Simulation summary

MgIn2SnN4 (Pmn21); r2SCAN; average volume per atom: 14.8 Å^3/atom
Au3Pt9Zr9Y3Sb14As2 (R3, No. 146); r2SCAN; heat of formation: -0.90 eV atom⁻¹
Mo5MgO8 (P21/c, No. 14); r2SCAN; heat of formation: -1.97 eV atom⁻¹
BaRbP (Pbcn, No. 60); r2SCAN+rVV10; bulk modulus B0: 15 GPa
GaInZnGeN4(110) slab (I-4, No. 82); r2SCAN (remark: may be polar); surface energy γ: 1.94 J m-2
Y2Cu2O5 (Pmmn); r2SCAN+U; average volume per atom: 13.9 Å^3/atom [expt.: Y2Cu2O5 (Pna21): volume 13.07 Å³/atom (diffraction)]
PdBe2Se3 (P42/mmc, No. 131), temperature: 300; r2SCAN; max. principal κL (300 K, BTE, r2SCAN): 40.44 W/m·K; direction-averaged phonon thermal conductivity of the isotopically pure crystal at 300 K from the Boltzmann transport equation with r2SCAN: 36.91 W/m·K; r2SCAN BTE 4ph share of heat-carrying phonon scattering at T = 300 K: 6.4 %; Λ at κ_cum/κL = 0.5 (r2SCAN phonon BTE, 300 K): 82.9 nm; κph,a (300 K, r2SCAN BTE): 40.44 W/m·K; b-axis κl at T = 300 K obtained by solving the BTE with the r²SCAN functional: 40.44 W/m·K
NiLiGe (P4/nmm, No. 129); PBEsol; mass per unit volume: 5.18 g/cc; formation energy ΔEcp relative to the most competing phases: 61 meV per atom; electronic density of states at the Fermi level N(EF): 0.44 per eV per atom